First-principles data

* PtSn4 [Ccce], -1.5% uniaxial strain parallel to [001]: GGA-PBE computed band gap 0.00 eV; vs measured: unstrained PtSn4 (orthorhombic PtSn4 type, Ccce): band gap = 0 eV (metallic, no gap)
* ordered Ta0.5Nb0.5N [Pc]: GGA-PBEsol computed band gap 0.48 eV
* ordered Mg0.5Zn0.5S0.75Se0.25 [P1], P1 ordering, 50% unlike pairs: LAK (remark: doubtful: it includes the strain energy of another functional's geometry) energy relative to the Cm order with 58% unlike pairs 11.58 meV/atom
* InBNSb [R3m], +1.5% uniaxial deformation along [11-20], cell otherwise fixed: GGA-PBEsol density of states within about 0.2 eV of the Fermi level 0.128 states/eV per atom, energy relative to the unstrained cell 2.075 meV/atom, uniaxial stress, positive in tension 2.578 GPa
* NdAu2Ge2 [I4/mmm]: GGA-PBEsol density 11.37 g/cm³, mean distance to the nearest neighbour 2.674 Å, lattice constant a 4.374 Å, lattice constant c 10.44 Å, mean distance from the Ge site to its 5 nearest neighbours 2.561 Å
* SrMn2Ta2O9 [Cmc2_1]: r²SCAN largest spin moment on one atom 3.800 μB
* CuPt-ordered GaP0.5As0.5 [R3m]: PBEsol+SOC computed smallest direct gap 0.621 eV; vs measured: GaP0.5As0.5 (alloy, F-43m): smallest direct gap = 2.04 eV (polycrystal, 1e+17 carriers per cm³, 300 K, electroreflectance)
* zinc-blende cadmium sulphide [F-43m]: PBEsol+D3(BJ) computed band gap 1.26 eV; vs measured: band gap = 2.5 eV (β, zincblende)
* tetragonal PTO: rev-vdW-DF2 shear modulus (Hill average) 47.75 GPa, Young's modulus (Hill average) 119.6 GPa, elastic constant C11 244.2 GPa, elastic constant C12 102.0 GPa, elastic constant C13 72.62 GPa, elastic constant C33 51.64 GPa; vs measured: Young's modulus = 81 GPa (298 K), C11 = 235 GPa (single crystal, Brillouin scattering), C12 = 101 GPa (single crystal, Brillouin scattering), C13 = 70 GPa (tetragonal), C33 = 70 GPa (single crystal, Brillouin scattering)
* ordered RuGe0.25Si0.75 [R3], (11-20) biaxial strain, ε = +2.4%: r²SCAN0 (remark: doubtful: the step to a band edge, which was taken from another method's bands, may not hold here) computed smallest direct gap 1.358 eV
* CaMg [Pm-3m]: LDA density of states within about 0.4 eV of the Fermi level 0.778 states/eV per atom
* ZrOS [P-4m2]: GGA-PBEsol (remark: without LO-TO splitting) highest zone-center phonon frequency 485 cm-1
* NbSiC2 [P63mc]: SevenNet-0 (machine-learned potential) elastic constant C44 48.63 GPa, Poisson's ratio (Hill average) 0.345, longitudinal speed of sound in a polycrystal 7.631 km/s, transverse speed of sound in a polycrystal 3.713 km/s, elastic Debye temperature 537.5 K
* CuBaGaF6 [P312]: GGA-PBE (remark: without LO-TO splitting) highest zone-center phonon frequency 489 cm-1
* HfZrTiN3 [P3m1], (0001) biaxial strain, ε = -1.2%: r²SCAN lattice constant a 3.120 Å, lattice constant c 7.770 Å, density 9.117 g/cm³, mean distance to the nearest neighbour 2.193 Å, shortest distance from N to its first shell of neighbours 2.138 Å, longest distance from N to its first shell of neighbours 2.297 Å
* α-stannous oxide: LDA bulk modulus 44 GPa; vs measured: bulk modulus = 35 GPa (powder, energy-dispersive X-ray diffraction under pressure)
* ordered ZnSe0.75Te0.25 [Cm]: GGA-PBEsol hole mass (harmonic mean over directions) 0.268 m_e
* Ti2Fe3Ga [P6_3/mmc]: PET-OMat-S (machine-learned potential) (remark: without LO-TO splitting) highest zone-center phonon frequency 372 cm-1
* Cu2ZnTiS4 [I-4]: GGA-PBE formation energy -0.76 eV/atom
* GeHf2O6 [C2], (100) biaxial strain, ε = +1.2%: SevenNet-l3i5 (machine-learned potential) energy relative to the unstrained cell 0.812 meV/atom, mean in-plane stress, positive in tension 0.462 GPa
* Hf3Nb [Pmm2]: GGA-PBEsol volume 20.5 Å³/atom
* NaSbSe2 [R-3m]: GGA-PBE computed band gap 0.66 eV; vs measured: NaSbSe2 (Fm-3m): band gap = 1.3 eV (298 K, approximate)
* aluminum antimonide [F-43m], (001) biaxial strain, ε = -1.5%: GGA-PBE hole mass (harmonic mean over directions) 0.170 m_e, energy relative to the unstrained cell 3.468 meV/atom, mean in-plane stress, positive in tension -1.256 GPa; vs measured: unstrained AlSb (F-43m): hole mass = 0.4 m_e (mean value)
* WNbC [R3m]: WC density of states within about 0.2 eV of the Fermi level 0.591 states/eV per atom, mean Fermi velocity 5.058 10⁵ m/s
* EuCdZnP2 [P3m1], (11-20) biaxial strain, ε = +3%: GGA-PBEsol (remark: doubtful) density of states within about 0.2 eV of the Fermi level 0.340 states/eV per atom, spin polarisation near the Fermi level 84.89 %
* Hf2NbO6 [P-3m1]: GGA-PBEsol density of states within about 0.2 eV of the Fermi level 0.682 states/eV per atom
* Cs2LiFeF6 [P-3m1]: PBE+U volume 18.0 Å³/atom
* PbSi3C2Ge2 [P3m1]: MACE-MPA-0 (machine-learned potential) (remark: without LO-TO splitting) highest zone-center phonon frequency 738 cm-1
* ordered Ge0.75Si0.25O2 [C2/m], -2.4% uniaxial strain parallel to [001]: GGA-PBEsol volume 9.0 Å³/atom
* ordered SrHf0.5Ti0.5O3 [Pmm2], (100) biaxial strain, ε = -3%: PET-OMat-S (machine-learned potential) energy relative to the unstrained cell 25.08 meV/atom, mean in-plane stress, positive in tension -10.97 GPa
* LuPbAsI2 [P-6m2]: rVV10 (remark: doubtful) mean electron effective mass 1.14 m_e
* InGa2P3 [I-4m2]: GGA-PBEsol hole mass (harmonic mean over directions) 0.181 m_e